Calculated properties

Q: What does PBE give for InGaS3 [R-3] (remark: doubtful: the gap is so narrow that the bands may be inverted)?
A: The hole mass (harmonic mean over directions) is 0.647 m_e.

Q: What does PBEsol give for Li1 Pd2 Sn1 [Fm3̄m, cubic]?
A: The density of states within about 0.2 eV of the Fermi level is 0.397 states/eV per atom, the mean Fermi velocity is 8.691 10⁵ m/s, the shear modulus (Hill average) is 24.34 GPa, the Young's modulus (Hill average) is 68.59 GPa, the elastic constant C11 is 130.9 GPa and the elastic constant C12 is 122.7 GPa.

Task: estimate the SevenNet-l3i5 (machine-learned potential) result for B2 ScPt [Pm3̄m, cubic].
Answer: formation energy -1.24 eV per atom
When it is measured, the formation enthalpy is -209.6 kJ/mol.

Q: What does GFN1-xTB (tight binding) give for ordered W₀.₅Mo₀.₅Se₂ [Pmma, orthorhombic] (+3% biaxial strain in the (100) plane, other dimensions held)?
A: The energy relative to the unstrained cell is 18.57 meV/atom and the mean in-plane stress, positive in tension is 4.836 GPa.

Task: estimate the SevenNet-0 (machine-learned potential) result for Sr2TiTaO6 [P4/mmm].
Answer: volume 13.0 Å³ per atom

Q: What does PBEsol give for Al1 Ga2 Sb3 [P3m1, trigonal] (-1% biaxial strain in the (10-10) plane) (remark: without LO-TO splitting)?
A: The highest zone-center phonon frequency is 330 cm⁻¹.

Task: estimate the PBEsol result for GaAlAsSb [R3m].
Answer: lattice constant a 4.172 Å, lattice constant c 20.49 Å, density 4.732 g/cm³ and mean distance to the nearest neighbour 2.508 Å

Q: What does PET-OMat-S (machine-learned potential) give for Ge2 La1 Ni2 [I4/mmm, tetragonal]?
A: The lowest optical phonon at the zone centre (negative if imaginary) is 53.13 cm⁻¹.

Task: estimate the RPBE result for In1 P1.
Answer: shear modulus (Hill average) 30.63 GPa, Young's modulus (Hill average) 77.33 GPa, elastic constant C11 81.49 GPa, elastic constant C12 40.60 GPa and elastic constant C44 40.16 GPa
Experiment gives it a shear modulus of 34.3 GPa (isotropic average of measured elastic constants), a Young's modulus of 95 GPa (polycrystal), a C11 of 102.2 GPa (zinc-blende, single crystal, 298 K, average of three measurements, ultrasound velocity), a C12 of 57.6 GPa (cubic ZnS structure) and a C44 of 45.6 GPa (zincblende, 300 K).

Q: What does PBE+D3(BJ) give for Se2 V1 [P3̄m1, trigonal] (remark: not the ground state)?
A: The elastic constant C12 is 12.05 GPa, the elastic constant C13 is 18.00 GPa, the elastic constant C33 is 47.96 GPa, the elastic constant C44 is 24.35 GPa, the largest spin moment on one atom is 0.516 μB and the Poisson's ratio (Hill average) is 0.172.

Task: estimate the PBE result for ordered Mg₀.₂₅Zn₀.₇₅O [Cm, monoclinic].
Answer: theoretical band gap 1.26 eV
In experiments on Mg0.25Zn0.75O (alloy, P63mc), the band gap is 3.83 eV (film, optical absorption).

Task: estimate the PBEsol result for Fe4Co5Ni [P4/mmm] (-3% uniaxial strain along [100]).
Answer: net magnetic moment 1.97 μB per atom

Task: estimate the PET-OMat-S (machine-learned potential) result for elpasolite Cs2LiYCl6 [Fm-3m] (-1.6% uniaxial strain along [001]).
Answer: energy relative to the unstrained cell 0.323 meV/atom and uniaxial stress, positive in tension -0.228 GPa

Q: What does PBEsol give for bcc Ta?
A: The density is 17.03 g/cm³, the mean distance to the nearest neighbour is 2.841 Å, the lattice constant a is 3.280 Å and the mean distance from the Ta site to its 8 nearest neighbours is 2.841 Å.
Experiment gives Ta (Im-3m) a density of 16.654 g/cm³ (given as specific gravity) and a = 3.31 Å (bcc).

Q: What does PBE give for Hf1 O8 Si3 [C2, monoclinic] (+1.6% uniaxial strain along [001], other dimensions held)?
A: The energy relative to the unstrained cell is 0.305 meV/atom and the uniaxial stress, positive in tension is 0.607 GPa.

Q: What does GW (G₀W₀@PBE) give for CsGeI3 [R3m]?
A: The theoretical smallest direct gap is 0.750 eV.
In the lab, it shows a band gap of 1.51 eV (20 K, band-edge photoluminescence peak).

Q: What does PBE give for Ag2 Au4 Ni1 Pt1 [P4/mmm, tetragonal] (remark: doubtful: it includes the strain energy of another functional's geometry)?
A: The formation energy is 0.06 eV per atom.

Task: estimate the PET-OMat-S (machine-learned potential) result for ordered Mg₁.₅Cd₁.₅Sb₂ [P4̄2m, tetragonal].
Answer: lowest optical phonon at the zone centre (negative if imaginary) -31.63 cm⁻¹

Q: What does PBEsol give for C1 N4 Si2 [Aea2, orthorhombic] (-2.4% biaxial strain in the (001) plane)?
A: The lattice constant a is 5.371 Å, the lattice constant b is 13.64 Å, the lattice constant c is 4.882 Å, the density is 2.306 g/cm³, the mean distance to the nearest neighbour is 1.488 Å and the shortest distance from Si to its first shell of neighbours is 1.680 Å.
Experiment gives C1 N4 Si2 (Aea2) a = 5.44, b = 13.58, c = 4.81 Å (powder, diffraction, on the paper's own axes).

Q: What does PBEsol give for ordered NbAs₀.₂₅P₀.₇₅ [Cm, monoclinic]?
A: The theoretical band gap is 0.00 eV.

Q: What does PBE give for TaWMo [Fmm2] (-3% biaxial strain in the (001) plane)?
A: The longest distance from W to its first shell of neighbours is 2.832 Å and the strain normal to the (001) plane is 2.923 %.

Task: estimate the PBEsol result for Cs2IBr [Fm-3m] (-0.8% biaxial strain in the (001) plane).
Answer: density 4.677 g/cm³, mean distance to the nearest neighbour 3.792 Å, shortest distance from I to its first shell of neighbours 3.792 Å, longest distance from I to its first shell of neighbours 3.792 Å and strain normal to the (001) plane 0.461 %

Task: estimate the LDA result for Li2InSn [Fm-3m] (at 2 GPa).
Answer: shear modulus (Hill average) 25.61 GPa, Young's modulus (Hill average) 66.43 GPa, elastic constant C11 68.86 GPa, elastic constant C12 47.46 GPa, elastic constant C44 45.30 GPa and Poisson's ratio (Hill average) 0.297

Task: estimate the PBEsol result for O8 Sn3 Ti1 [Pmmm, orthorhombic].
Answer: theoretical band gap 0.93 eV

Task: estimate the GFN1-xTB (tight binding) result for Nb1 Se8 W3 [Pmm2, orthorhombic] (-1% biaxial strain in the (010) plane).
Answer: volume 18.2 Å³ per atom

Q: What does PBE give for C1 Hg1 K4 S1 [R3m, rhombohedral]?
A: The volume is 30.5 Å³ per atom.

Task: estimate the r2SCAN result for AuCuSn8 [C222] (+4.5% shear strain between [100] and [001]).
Answer: density of states within about 0.2 eV of the Fermi level 0.412 states/eV per atom, energy relative to the unstrained cell 4.673 meV/atom and shear stress 1.290 GPa

Task: estimate the PET-OMat-S (machine-learned potential) result for Al1 Ga1 In1 P3 [P3m1, trigonal].
Answer: bulk modulus 71 GPa

Task: estimate the LDA result for Cd1 Mn1 S2 [C2/m, monoclinic] (+3% biaxial strain in the (001) plane, other dimensions held).
Answer: largest spin moment on one atom 4.600 μB

Q: What does PBE+U give for Cr2 O9 Sr3 W1 [P6₃/mmc, hexagonal]?
A: The largest spin moment on one atom is 2.850 μB.

Q: What does LDA give for an isolated sheet of As1 I1 Ni2 (remark: doubtful)?
A: The work function is 5.38 eV.

Q: What does MACE-MPA-0 (machine-learned potential) give for In4Sb3P [P-43m]?
A: The volume is 33.5 Å³ per atom.